DFT results

r2SCAN0 run on Ca23CrHf4O32 in No. 10 (remark: the magnetic order is undecided) finished: site magnetic moment (max.) = 3.34 μB, magnetization = 0.05 T
r2SCAN run on B-Nb2O5 in No. 15, no spin finished: calculated minimum direct band gap = 3.19 eV; vs measured: Nb2O5 (orthorhombic, Pbam): band gap 3.5 eV
r2SCAN run on LuInO3 in No. 185 finished: K_0 = 166 GPa
r2SCAN run on Ag7In6 in R-3m, (10-14) surface finished: work function Φ = 4.19 eV
r2SCAN+U+rVV10 run on Magnéli phase V5O9 in P-1 finished: K_0 = 200 GPa
r2SCAN+U run on Y2Mo3O12 in No. 15 finished: K_0 = 78 GPa
r2SCAN run on eta-carbide Ti3NiAl2C, Be in an interstitial position finished: change in cell volume induced by one extra beryllium atom = 3.0 Å3, change in total magnetic moment of the cell on adding one Be atom = 0.00 μB
r2SCAN run on Zr2Mo2C3 in No. 166 finished: K_0 = 252 GPa
HSE06 run on Zr3MoN6 in No. 36 finished: calculated minimum direct band gap = 2.76 eV, calculated SOC-corrected band gap = 2.46 eV
r2SCAN run on ZrPdSb in No. 216, face: (1 0 0) finished: γ_(100) for the most stable termination = 0.78 J m-2, (100) work function for the energetically most favorable termination = 4.19 eV
r2SCAN run on (021) Ti3GaC surface in No. 63 finished: γ_surf = 2.39 J m-2
HSE06+D3 run on CdZn4S5 in I-4 finished: calculated band gap E_g = 3.13 eV; vs measured: CdZn4S5 (alloy, F-43m): band gap 3.25 eV (film, 190 nm, optical absorption)
r2SCAN run on CaMn2P2 in I4/mmm, (001) surface finished: ionization potential = 2.05 eV
r2SCAN run on NaV3O8 in P21/m finished: total magnetic moment per atom = 0.00 μB per atom
a hydrogen-like model (on r2SCAN's band mass) run on pyrochlore Cd2Ta2O7, H in an interstitial position (remark: a hydrogen-like estimate) finished: defect donor level below the conduction band edge = 0.00 eV, deepest defect level measured from the nearest band edge = 0.00 eV
r2SCAN+rVV10 run on ordered ZnTe0.25Se0.75 in No. 215 finished: shear modulus = 28 GPa, Young's modulus E = 74 GPa
r2SCAN+U run on Mn5V4O12 in C2/c, neutral V vacancy finished: M_tot(with vacancy) − M_tot(pristine) = 1 μB
r2SCAN+rVV10 run on HgInSbTe in No. 160 finished: calculated band gap E_g = 0.00 eV
r2SCAN run on Zn2HfO4 in P4122 finished: K_0 = 164 GPa
r2SCAN run on (10-12) Sc2Ir3Al surface in No. 164 finished: γ_surf = 2.10 J m-2
HSE06 run on Pm15AsSe8O48 in No. 1 (remark: 4f levels left out) finished: calculated band gap E_g = 4.37 eV
r2SCAN run on Mn9Co8Al18Ge in C2/m finished: shear modulus = 76 GPa, Young's modulus E = 185 GPa
r2SCAN run on KHo(CO3)2 in No. 15 finished: mean atomic volume = 12.8 Å³ per atom
r2SCAN run on ordered CdTe0.2S0.8 in No. 82 finished: K_0 = 55 GPa